Computed values

Q: What does PBE+U give for monteponite (CdO)?
A: The bulk modulus B is 132 GPa.
When CdO (Fm-3m) is measured, the bulk modulus is 140 GPa.

Q: What does PET-MAD-S 1.6 (machine-learned potential) give for HfGeO4 [I41/a]?
A: The bulk modulus B is 237 GPa.
As measured, it has a bulk modulus of 242 GPa (high-pressure angle-dispersive powder X-ray diffraction).

Task: estimate the SevenNet-0 (machine-learned potential) result for Co2O6SrZr [P4/mmm].
Answer: bulk modulus B 148 GPa

Task: estimate the DFT-PBEsol result for Al3Cu [Pm-3m].
Answer: bulk modulus B 111 GPa

Task: estimate the DFT-PBEsol result for ordered In0.5Al0.5Sb [P3m1].
Answer: bulk modulus B 48 GPa

Q: What does PET-OMAD-S (machine-learned potential) give for C2HfTa [P-3m1]?
A: The bulk modulus B is 253 GPa.

Task: estimate the MACE-MPA-0+D3(BJ) (machine-learned potential) result for LiS4VZn [I-4] (external pressure of 0.5 GPa).
Answer: bulk modulus B 33 GPa

Task: estimate the SevenNet-0+D3(BJ) (machine-learned potential) result for HfS7SeSn3 [P3m1].
Answer: bulk modulus B 33 GPa

Q: What does PET-MAD-S 1.6 (machine-learned potential) give for Ga6HfNb [C2/m]?
A: The bulk modulus B is 101 GPa.

Task: estimate the rigid-ion Morse (force field) result for SnSiO4 [Imm2].
Answer: bulk modulus B 84 GPa

Task: estimate the rev-vdW-DF2 result for O2PbZn [P4mm].
Answer: bulk modulus B 42 GPa

Q: What does MACE-MPA-0 (machine-learned potential) give for Co3NiRu3 [R3m]?
A: The bulk modulus B is 230 GPa.